Simulation summary

Q: What does PET-OMat-S (machine-learned potential) give for Y2Sc2Ag3Hg5 intermetallic (P1, triclinic)?
A: The shear modulus (VRH average) is 16.85 GPa, the E_Hill is 46.67 GPa, the maximum phonon frequency at Γ (simulation cell) is 175.2 cm^-1, the Poisson's ratio (Voigt–Reuss–Hill average) is 0.385, the isotropic aggregate VP is 3.007 km s⁻¹ and the polycrystalline transverse sound velocity is 1.302 km s⁻¹.

Q: What does GGA-PBEsol give for Ni substituting for Pt (site 1 of 3) in V2RhPt5 (Pbam) (1 in 20)?
A: The density of states within about 0.4 eV of the Fermi energy is 1.050 states/eV per atom, the spin polarization around the Fermi energy is 54.27 %, the total magnetization of the cell is 7.053 μB and the largest single-site spin moment (m_max) is 1.197 μB.

Q: What does BEEF-vdW give for a neutral Rh vacancy (V_Rh) in Rh4Ni intermetallic (I4/m, tetragonal) (30-atom host supercell, Rh-rich regime) (remark: doubtful: it includes the strain energy of another functional's geometry)?
A: The E_f is 1.4 eV.

Q: What does LDA give for a nanosheet of Pb2SBr2 (Cmcm, orthorhombic) (2 layers thick)?
A: The ionization potential is 5.3 eV.

Q: What does PET-OMat-S (machine-learned potential) give for a neutral Au vacancy (V_Au) in NbAu2 intermetallic (I4/mmm, tetragonal) (27-atom host supercell, Nb-rich regime)?
A: The E_f is 1.2 eV.

Q: What does PET-OMat-S (machine-learned potential) give for CsRbTlBi intermetallic (Imm2, orthorhombic)?
A: The ΔEf is -0.3 eV atom⁻¹.

Task: estimate the MS-PBEl result for a (010)-oriented surface of yttrium scandium nitride (Y2ScN3) (Immm, orthorhombic) (9.5-Å-thick slab).
Answer: conduction band minimum below the vacuum level 2.6 eV

Task: estimate the r²SCAN result for CaLa2CrO6 (R-3).
Answer: spin polarization around the Fermi energy 100 % and largest single-site spin moment (m_max) 1.827 μB

Q: What does GGA-PBEsol give for the (10-10) surface of AuNiBi2 (P-3m1) (15.0 Å film)?
A: The surface energy is 0.7 J/m^2.

Task: estimate the r2SCAN+rVV10 result for UCoGa5 (P4/mmm).
Answer: density of states within about 0.4 eV of the Fermi energy 0.741 states/eV per atom

Task: estimate the r2SCAN+SOC result for the (101) surface of Ti3Nb2Ru5 (P4/mmm) (12.0 Å film).
Answer: density of states within about 0.2 eV of the Fermi energy 0.392 states/eV per atom

Task: estimate the GGA-PBEsol result for a Te substitutional on As (Te_As) (site 1 of 2) in Y4As3Sb (Cmmm, orthorhombic) (1 out of 12).
Answer: density of states within about 0.4 eV of the Fermi energy 0.152 states/eV per atom

Task: estimate the GGA-PBEsol result for a (11-20)-oriented surface of lanthanum cobalt rhodium oxide (La2CoRhO6) (R-3, rhombohedral) (11.2-Å-thick slab).
Answer: magnetization M 0.3 Bohr magnetons per atom

Q: What does r2SCAN+D4 give for neutral interstitial Te (Te_i) in Zn8SSeTe6 (Pmm2, orthorhombic) (periodic cell with 32 atoms)?
A: The computed largest Eg near the Fermi energy is 1.769 eV and the computed energy of the lowest unoccupied state relative to the highest occupied state is 1.769 eV.

Q: What does HLE17 give for a neutral C vacancy (V_C) in MgK2C2O6 (R-3m, rhombohedral) (periodic cell with 44 atoms)?
A: The computed largest Eg near the Fermi energy is 2.289 eV and the computed energy of the lowest unoccupied state relative to the highest occupied state is 0.000 eV.

Q: What does vdW-DF-cx give for the Ga3PAs2(100) surface (C2, monoclinic) (5.9-Å-thick slab)?
A: The computed Eg (direct) is 0.315 eV.

Task: estimate the HSE06+D3 result for SnAsS (P-1, triclinic).
Answer: lattice constant a 4.747 Å, b-axis lattice constant 6.625 Å, cell parameter along the c axis 6.170 Å, density ρ 4.443 g/cm^3, mean NN distance 2.448 Å and mean Sn–neighbor distance (4 nearest neighbors) 2.541 Å

Q: What does r2SCAN+D3(BJ)-ATM give for a neutral Ba vacancy (9-fold site) in Ba8IrO2 (P-1) (33-atom cell, from the pure elements)?
A: The E_f is 1.9 eV.

Q: What does LDA give for Ba2SH2 (P-3m1, trigonal)?
A: The computed Eg (direct) is 2.180 eV.

Task: estimate the HSE result for a P substitutional on Se (P_Se) in NpOSe (P4/nmm, tetragonal) (1 out of 8).
Answer: total magnetization of the cell 23.15 μB and largest single-site spin moment (m_max) 2.823 μB

Q: What does GGA-PBEsol give for neutral interstitial Al (Al_i) in zirconium tantalum aluminum carbide (ZrTa3Al2C2) (P3m1, trigonal) (periodic cell with 32 atoms)?
A: The density of states within about 0.4 eV of the Fermi energy is 0.300 states/eV per atom.

When CdAs2 (I4122) is measured, the band gap is 1.0 eV (298 K).
Q: What does mBJ give for cadmium arsenide (CdAs2) (I4_122, tetragonal)?
A: The computed largest Eg near the Fermi energy is 0.915 eV and the computed energy of the lowest unoccupied state relative to the highest occupied state is 0.915 eV.

Q: What does GGA-PBEsol give for a neutral Se vacancy (V_Se) (next to 3 Cd and 1 Zn) in cadmium zinc selenide (CdZnSe2) (Pmn2_1, orthorhombic) (32-atom supercell, referenced to the pure elements)?
A: The E_f is 2.2 eV.

As measured, KBr (Fm-3m) has a volume of 35.94 Å³/atom (diffraction).
Task: estimate the GGA-PBEsol result for potassium bromide (KBr) (R3m, rhombohedral).
Answer: V/N 35 Å3/atom

Q: What does HSEsol give for V substituting for Sb in SnSb2Te4 (R-3m) (1 in 8) (remark: doubtful)?
A: The total magnetization of the cell is 2.003 μB.

Q: What does GGA-PBEsol give for Ca5Pb3 (P63/mcm)?
A: The ΔEf is -0.6 eV atom⁻¹.

Task: estimate the HSE result for a neutral Cd-on-Zn antisite (Cd_Zn) (site 4 of 5) in Zn5CdS2Se4 (P3m1, trigonal) (periodic cell with 36 atoms).
Answer: computed largest Eg near the Fermi energy 2.293 eV and computed energy of the lowest unoccupied state relative to the highest occupied state 2.293 eV

Task: estimate the GGA-PBEsol result for a neutral Zn vacancy (site 1 of 5) in Cd3Zn5Se8 (Pmm2) (32-atom cell, from the pure elements).
Answer: E_f 3.3 eV

Task: estimate the r²SCAN result for a (101)-oriented surface of tantalum copper germanide (Ta5Cu4Ge4) (I4/m, tetragonal) (10.3-Å-thick slab).
Answer: mean NN distance 2.471 Å, vertical distance between the film's topmost and bottommost nuclei 9.039 Å and minimum atomic pair distance r_min 2.326 Å

Q: What does WC give for NiAg2Cu4 intermetallic (R3m, rhombohedral) (remark: doubtful: it includes the strain energy of another functional's geometry)?
A: The ΔEf is 0.1 eV atom⁻¹.

Q: What does GGA-PBEsol give for sodium thallium iodide (Na4TlI5) (Immm, orthorhombic)?
A: The computed Eg (direct) is 2.977 eV.

Q: What does PBEsol+D3(BJ) give for a Cl substitutional on S (Cl_S) (5-fold site) in Ba2SiO2S2 (P2_1/m, monoclinic) (1 out of 8) (remark: doubtful: it includes the strain energy of another functional's geometry)?
A: The ΔE_sub is 0.9 eV.